MACE-MPA-0 (machine-learned potential) gives Li3Sb in Fm-3m a cell volume per atom of 17.6 Å³/atom. In experiments on Li3Sb (Fm-3m), the volume is 17.75 Å³/atom (diffraction).
PW91 gives cubic TaN a formation energy from the elements of -0.90 eV atom⁻¹. As measured, TaN (hexagonal) has a formation enthalpy of -251 kJ/mol (298 K).
PBEsol gives Nb2TaC3 in Immm ([010]–[100] shear strain: +4.5%) a density of states within about 0.2 eV of the Fermi energy of 0.338 states/eV per atom.
PBE+U gives Cs2Sb2Co2O7 in C2/m a maximum spin magnetic moment on a single atom of 2.930 μ_B.
revPBE predicts that ordered Ge0.75Si0.25O2 in Cmmm (remark: doubtful: it includes the strain energy of another functional's geometry) has a formation energy from the elements of -1.68 eV atom⁻¹.
PBE gives Ga2Zn3Ag3 in P-6m2 a density of states within about 0.2 eV of the Fermi energy of 0.239 states/eV per atom.
PET-OMat-S (machine-learned potential) gives NiMn2S2Se in P3m1 a Voigt–Reuss–Hill shear modulus of 38.99 GPa, a Young's modulus E in the Hill approximation of 95.69 GPa, a single-crystal elastic constant C11 of 107.6 GPa, a single-crystal elastic constant C12 of 19.41 GPa, a single-crystal elastic constant C13 of 39.87 GPa and a single-crystal elastic constant C33 of 116.5 GPa.
PBEsol predicts that Sn4InPdY2 in P4/mmm (-1.5% [110] uniaxial strain) has an average transverse strain of 0.517 %.